DFT results

tetragonal ScAlSi in I4<sub>1</sub>md | vdW-DF-cx | heat of formation: -0.5 eV per atom
tetragonal PbGaAlS<sub>4</sub> in P4/nbm | PBEsol | CBM effective mass: 0.21 m_0
Ag2CuZn in P4mm | PET-MAD-S 1.6 (machine-learned potential) | stiffness matrix element C44: 56.71 GPa | Hill-averaged Poisson ratio: 0.353 | polycrystalline longitudinal sound velocity: 3.792 km/s | speed of sound (shear waves, polycrystal): 1.806 km/s | θ<sub>D</sub>^el: 245.5 K
tetragonal LaBiO<sub>2</sub>Te in I4mm | r2SCAN | minimum optical phonon frequency ω<sub>min</sub> at the Γ point (imaginary modes negative): 39.71 cm^-1
zinc-blende AlAs in F-43m, external pressure of 1.5 GPa | SCAN | atomic volume: 22 Å^3/atom [experiment: AlAs (F-43m) at ambient pressure: volume 22.67 Å³/atom (diffraction)]
monoclinic Ga<sub>5</sub>P<sub>3</sub>As<sub>2</sub> in Cm, external pressure of 1 GPa | r2SCAN | calculated E<sub>gap</sub>: 1.7 eV [experiment: GaAs0.4P0.6 (alloy, F-43m) at ambient pressure: band gap 2.1 eV (300 K)]
orthorhombic Zn<sub>3</sub>CdO<sub>4</sub> in Pmmm | MACE-MPA-0 (machine-learned potential) | heat of formation: -1.3 eV per atom
tetragonal Li<sub>2</sub>CdSnS<sub>4</sub> in I-42m | HISS | CBM effective mass: 0.27 m_0
tetragonal Mo<sub>4</sub>VRu in P4/mmm, same cell size and shape as Nb<sub>4</sub>VRu | HSE12s | electronic DOS in a window of about ±0.2 eV centered on the Fermi energy: 0.713 states/eV per atom
Bi2O2Se in I4/mmm, at 10 GPa | LDA | atomic volume: 16 Å^3/atom [experiment: Bi2O2Se (I4/mmm) at ambient pressure: volume 18.49 Å³/atom (diffraction)]
tetragonal CeScSi in I4/mmm, (001) plane strained biaxially by -3%, remaining dimensions unchanged | PBEsol | net spin moment: 0.2 μ_B/atom
TiGe in P4/mmm | LDA (remark: doubtful: it includes the strain energy of another functional's geometry) | heat of formation: 0.0 eV per atom
orthorhombic BeZn<sub>2</sub>Se<sub>3</sub> in Imm2, same cell size and shape as BeZn<sub>2</sub>S<sub>3</sub> | r2SCAN (remark: without LO-TO splitting) | top zone-centre optical mode: 597 cm^-1 [experiment: unstrained BeZn2Se3 (alloy, F-43m): highest zone-centre phonon 466 cm⁻¹ (Raman backscattering)]
hexagonal LiTaTe<sub>2</sub> in P6<sub>3</sub>/mmc | LAK (remark: doubtful) | CBM effective mass: 0.48 m_0
orthorhombic Be<sub>4</sub>Te<sub>3</sub>Se in Amm2, (010) plane strained biaxially by +3%, remaining dimensions unchanged | HSE06 | minimum optical phonon frequency ω<sub>min</sub> at the Γ point (imaginary modes negative): 39.47 cm^-1
tetragonal In<sub>4</sub>PAs<sub>2</sub>Sb in P-42m | PBEsol | Voigt–Reuss–Hill shear modulus: 24.82 GPa | Hill-averaged Young's modulus: 64.54 GPa | stiffness matrix element C11: 76.10 GPa | stiffness matrix element C12: 42.61 GPa | stiffness matrix element C13: 42.80 GPa | stiffness matrix element C33: 75.51 GPa
trigonal TaSi<sub>5</sub>C<sub>6</sub> in P3m1 | PET-OMAD-S (machine-learned potential) (remark: doubtful: the cell is unstable against strain in DFT) | Voigt–Reuss–Hill shear modulus: 102.2 GPa | Hill-averaged Young's modulus: 263.4 GPa | stiffness matrix element C11: 412.3 GPa | stiffness matrix element C12: 95.18 GPa | stiffness matrix element C13: 104.3 GPa | stiffness matrix element C33: 446.7 GPa
tetragonal YFe<sub>2</sub>Al<sub>2</sub>C in P4/mmm | PBEsol | calculated E<sub>gap</sub>: 0.0 eV
tetragonal LiNa<sub>2</sub>CuO<sub>2</sub> in I4/mmm | AM05 | bulk modulus B<sub>0</sub>: 51 GPa
Cu2SiS3 in Cmc21, +1% uniaxial strain along [100] | SG4 | elastic strain energy: 0.481 meV atom⁻¹ | uniaxial stress σ (positive in tension): 1.016 GPa
rhombohedral BeZn<sub>4</sub>S<sub>2</sub>Se<sub>3</sub> in R3m | PBEsol (remark: without LO-TO splitting) | top zone-centre optical mode: 539 cm^-1
monoclinic WAlO<sub>4</sub> in C2/m, ε<sub>biax</sub> = -2% in the (001) plane | r2SCAN (remark: without LO-TO splitting) | top zone-centre optical mode: 912 cm^-1
MnHfF6 in R-3 | HISS | largest atomic spin magnetic moment: 4.504 Bohr magnetons
MgScNO in P4/mmm | TM | atomic volume: 11 Å^3/atom
Cd2Mg2SeTe3 in R3m | PBEsol | atomic volume: 32 Å^3/atom
Ag2CuAl4 in P4/mmm | MS2 | electronic DOS in a window of about ±0.2 eV centered on the Fermi energy: 0.283 states/eV per atom
MgSe in Cm | PET-MAD-S 1.6 (machine-learned potential) | atomic volume: 26 Å^3/atom
rhombohedral RbTlSe in R3m | r2SCAN | calculated E<sub>gap</sub>: 1.7 eV
Ti2RhAl5 in Cmmm | PET-MAD-S 1.6 (machine-learned potential) | Voigt–Reuss–Hill shear modulus: 65.93 GPa | Hill-averaged Young's modulus: 166.7 GPa | Hill-averaged Poisson ratio: 0.264 | polycrystalline longitudinal sound velocity: 6.678 km/s | speed of sound (shear waves, polycrystal): 3.780 km/s | θ<sub>D</sub>^el: 507.4 K
CdIn2SiAs4 in I-42m | LDA | heat of formation: -0.1 eV per atom
monoclinic SnFBr in C2/m, external pressure of 4 GPa | DD-PBE0 | calculated E<sub>gap</sub>: 3.0 eV
B6Ge in R-3m | HSE06 | calculated E<sub>gap</sub>: 0.0 eV